Crystal & Space group & System & observed & Functional & Remark & Result \\
\hline
rock-salt TiN & Fm-3m & - & volume 9.49 Å³/atom (diffraction) & BEEF-vdW & - & volume 9.6 Å³ per atom \\
Cs2ZnGe3Te8 & P212121 & - & volume 35.86 Å³/atom (293 K, diffraction) & rVV10 & - & volume 37.1 Å³ per atom \\
Nb4AlC3 & P63/mmc & - & - & rVV10 & - & volume 13.3 Å³ per atom \\
double perovskite Ba2MgWO6 & Fm-3m & - & - & r2SCAN+D3 & the highest polar mode's & TO phonon at Γ 600 cm⁻¹ \\
LuAu2 & I4/mmm & - & - & r²SCAN & - & energy of formation -0.91 eV per atom \\
Cs2CdGe3Se8 & P212121 & - & volume 31.10 Å³/atom (293 K, diffraction) & MS2 & - & volume 33.2 Å³ per atom \\
YAlO3 & Pnma & - & YAlO3 (P63/mmc): volume 12.34 Å³/atom (diffraction) & r2SCAN+rVV10 & - & volume 10.1 Å³ per atom \\
cubic Laves phase NbCr2 & - & - & volume 14.13 Å³/atom (diffraction) & LDA & - & volume 13.2 Å³ per atom \\
Y2Mo4O15 & P21/c & - & volume 15.79 Å³/atom (293 K, diffraction) & vdW-DF2 & - & volume 17.1 Å³ per atom \\
Pt2Si & I4/mmm & - & volume 15.49 Å³/atom (diffraction) & BEEF-vdW & - & volume 16.0 Å³ per atom \\
wüstite (FeO) & - & r2SCAN+U relaxed structure & - & PBE0 & - & calculated least direct gap 3.38 eV \\
LiSrAlF6 & P-31c & - & - & HSE06+D3 & - & bulk modulus 67 GPa \\
otavite (CdCO3) & R-3c & - & volume 11.39 Å³/atom (diffraction) & B3LYP & - & volume 11.9 Å³ per atom \\
KAsSe2 & Cc & - & KAsSe2 (P1): volume 30.79 Å³/atom (diffraction) & r2SCAN+rVV10 & - & volume 30.2 Å³ per atom \\
bixbyite Sc2O3 & - & - & formation enthalpy -1909 kJ/mol (cubic) & vdW-DF-cx & - & energy of formation -3.71 eV per atom \\
Co2MnGe & Fm-3m & - & formation enthalpy -126.4 kJ/mol (powder, 298 K, high-temperature direct synthesis calorimetry) & MS2 & - & energy of formation -0.36 eV per atom \\
montebrasite (LiAl(PO4)(OH)) & - & - & refractive index 1.629 (at 589 nm, middle principal value) & r²SCAN & of the electrons alone, at long wavelengths & refractive index 1.62; birefringence 0.0287 \\
rhombohedral KIO3 & - & - & KIO3 (P1): formation enthalpy -501.4 kJ/mol (298 K) & HSEsol & - & energy of formation -0.92 eV per atom \\
KFeO2 & Pbca & - & - & r²SCAN & - & cohesive energy 4.61 eV per atom \\
Ce2O3 & P-3m1 & r2SCAN+U relaxed structure & band gap 2.4 eV & HISS & - & calculated band gap 4.07 eV \\
KCN & Pmmn & on the r2SCAN structure & KCN (Fm-3m): formation enthalpy -113 kJ/mol (298 K) & RPA & - & energy of formation -0.44 eV per atom \\
Ti2InC MAX phase & - & - & - & HSE06 & the same as without the splitting, since it is a metal in HSE06 & highest phonon at Γ with LO-TO splitting 653 cm⁻¹ \\
cubic Laves phase PrPt2 & - & - & volume 19.09 Å³/atom (diffraction) & revTPSS & - & volume 19.2 Å³ per atom \\
Na2Ti2Sb2O & I4/mmm & - & - & vdW-DF3-opt2 & - & spin moment of Ti 0.00 μB \\
alpha-BeSO4 & - & - & - & r2SCAN0 & - & calculated least direct gap 10.61 eV \\
α-Bi2O2(SeO3) & Aem2 & - & formation enthalpy -959.49 kJ/mol (298.15 K, determinations scatter widely, none recommended, calorimetry) & BLYP & - & energy of formation -1.11 eV per atom \\
B1 LaN & - & - & volume 18.62 Å³/atom (diffraction) & revTPSS & - & volume 18.5 Å³ per atom \\
lacunar spinel GaV4Se8 & F-43m & - & a = 10.141 Å (cubic lacunar spinel, powder, 300 K, x-ray diffraction) & LDA & - & lattice constant a 9.894 Å \\
pyrite-type RuS2 & Pa-3 & - & formation enthalpy -49.2 kcal/mol (298 K) & HSE06+D3 & - & energy of formation -0.92 eV per atom \\
CuP2 & P21/c & - & a = 5.8, b = 4.806, c = 7.526 Å (X-ray diffraction, on the paper's own axes) & optB88-vdW & - & lattice constant a 5.814 Å; lattice constant b 4.853 Å; lattice constant c 7.586 Å; cell angle β 112.41 degrees \\
NdTe2 & P4/nmm & - & band gap 0.48 eV & HSE06 & 4f levels left out & calculated band gap 0.00 eV \\
rock-salt EuTe & Fm-3m & - & formation enthalpy -389.9 kJ/mol (rock-salt, 298 K) & r²SCAN & - & energy of formation -1.96 eV per atom \\